DFT results

[HISS] La2PtPb3 (Imm2): computed bandgap energy = 0.00 eV
[r2SCAN+D3(BJ)] zinc metasilicate ilmenite: computed bandgap energy = 4.83 eV
[r²SCAN] SrPdZnGa (R3m, rhombohedral): computed bandgap energy = 0.00 eV
[AK13] Pb4MgS5 (R-3m, rhombohedral): computed bandgap energy = 1.57 eV
[GGA-PBEsol] BaMoO4 (P21/m): computed bandgap energy = 4.02 eV [observed: BaMoO4 (I41/a): optical gap 4.43 eV (at an unstated temperature, by optical absorption, on a single crystal)]
[HSE06] SnZnS2 (R3m, rhombohedral): computed bandgap energy = 1.60 eV
[HSE06] CsNaPdH2 (I4mm), +1.5% biaxial strain in the (001) plane: computed bandgap energy = 0.87 eV
[GW (G0W0 from HSE06)] Ca3Sc4O9 (R-3, rhombohedral): computed bandgap energy = 5.78 eV
[DD-PBE0] Na5H4Cl (Immm): computed bandgap energy = 6.49 eV
[mBEEF] SrNiCu2 (R-3m): computed bandgap energy = 0.00 eV
[evGW@r2SCAN] In2BAs2Sb (Imm2, orthorhombic): computed bandgap energy = 0.72 eV
[revTPSS] KSnH (Ama2, orthorhombic), biaxially strained by -3% in the (001) plane, cell otherwise fixed: computed bandgap energy = 0.45 eV
[DD-RSH-CAM] calcium metaniobate (CaNb2O6) (C2/m, monoclinic): computed bandgap energy = 6.64 eV
[r2SCAN+D3(BJ)] SrAlF6 (Fm-3m), +3.6% biaxial strain in the (001) plane: computed bandgap energy = 0.00 eV
[HSEsol] SeTe2 (P1, triclinic) (remark: doubtful: the cells may differ in a second way, such as a distortion that only some of them made, so their differences needn't come from the stated change): computed bandgap energy = 1.07 eV
[r²SCAN] NiMoO3 (R-3, rhombohedral), under biaxial strain of +2% in the (0001) plane: computed bandgap energy = 0.00 eV
[HSE06] Cd5HgTe6 (P31m, trigonal): computed bandgap energy = 1.26 eV
[WC] Ti3N (Cmmm, orthorhombic), fixed Ti3O cell: computed bandgap energy = 0.00 eV
[r2SCAN+D3(BJ)] SrCdAsI (R-3m, rhombohedral), under biaxial strain of -2% in the (0001) plane: computed bandgap energy = 1.33 eV
[r2SCAN+D4] Sr4S3Se (P4/mmm), at 0.5 GPa: computed bandgap energy = 2.76 eV
[HSE06] cadmium indium sulfide (CdIn2S4) (I4/m, tetragonal): computed bandgap energy = 2.43 eV [observed: CdIn2S4 (thiospinel, Fd-3m): band gap 2.3 eV (powder, UV-vis/NIR diffuse reflectance)]
[GGA-PBEsol] Sr6Ca2N4Se (R3m, rhombohedral), under biaxial strain of -0.8% in the (0001) plane: computed bandgap energy = 0.25 eV
[HSE06] RuGe2 (I4/mcm, tetragonal): computed bandgap energy = 0.00 eV
[HSE06] K2MgSiTe4 (I-4): computed bandgap energy = 2.50 eV